{"formula": "BaSrTi2O6", "sg": "P4mm", "xc": "DFT-PBEsol", "a [Å]": 3.929, "unit-cell parameter c [Å]": 7.923, "volumetric mass density [g/cm^3]": 5.657, "mean nearest-neighbor separation [Å]": 2.084, "shortest Sr–neighbor distance in the first coordination shell [Å]": 2.698, "distance from Sr to its farthest first-shell neighbor [Å]": 2.800}
{"formula": "ordered Ge₀.₉Si₀.₁", "sg": "I4̄m2, no. 119", "case": "+2.4% shear deformation between [001] and [100]", "xc": "Tersoff (force field)", "lowest optical-branch frequency at the BZ center (negative for an imaginary mode) [cm^-1]": 81.25}
{"formula": "ZrW4Ti3Si8", "sg": "Pm", "xc": "MACE-MPA-0 (machine-learned potential)", "remark": "doubtful: it relaxed to a cell whose proportions differ from the given one's by over 8%", "atomic volume [Å³ per atom]": 14.7}
{"formula": "ordered Si₀.₅Ge₂.₅N₄", "sg": "Pm, no. 6", "case": "under biaxial strain of +1% in the (001) plane", "xc": "DFT-PBE", "remark": "doubtful", "hole eff. mass (directional harmonic avg.) [m_e]": 1.671, "elastic strain energy [meV/atom]": 2.380}
{"formula": "Al", "sg": "Im3̄m, no. 229", "xc": "CHGNet 0.3.0 (machine-learned potential)", "structural energy difference ΔE relative to the fcc phase [meV/atom]": 20.56}
{"formula": "Cd₃Cl₁₈Pb₂Si", "case": "ultrathin sheet", "xc": "PBEsol+D3(BJ)", "CBM depth below vacuum [eV]": 6.20}
{"formula": "NbN", "sg": "I41md", "xc": "DFT-HSE06", "calculated energy band gap [eV]": 0.90, "experiment": "NbN (phase not stated): band gap 0 eV (a metal, no gap)"}
{"formula": "simple cubic Sb", "case": "at a pressure of 6 GPa", "xc": "DFT (LDA)", "atomic volume [Å³ per atom]": 26.2, "experiment": "Sb (Pm-3m) at ambient pressure: volume 31.55 Å³/atom (diffraction)"}
{"formula": "AlN₃Zr₄", "sg": "P6₃/mmc, no. 194", "xc": "PET-MAD-S 1.6 (machine-learned potential)", "lowest optical-branch frequency at the BZ center (negative for an imaginary mode) [cm^-1]": 49.72}
{"formula": "N₅Ta₄W", "sg": "P6̄m2, no. 187", "xc": "DFT-r2SCAN", "atomic volume [Å³ per atom]": 10.7}
{"formula": "C₇Si₅", "sg": "Cm, no. 8", "xc": "DFT-PBEsol", "formation energy per atom [eV per atom]": 0.40}
{"formula": "tetragonal WSi2", "sg": "I4/mmm", "case": "+2% uniaxial strain along [001]", "xc": "DFT-PBEsol", "lowest optical-branch frequency at the BZ center (negative for an imaginary mode) [cm^-1]": 262.2}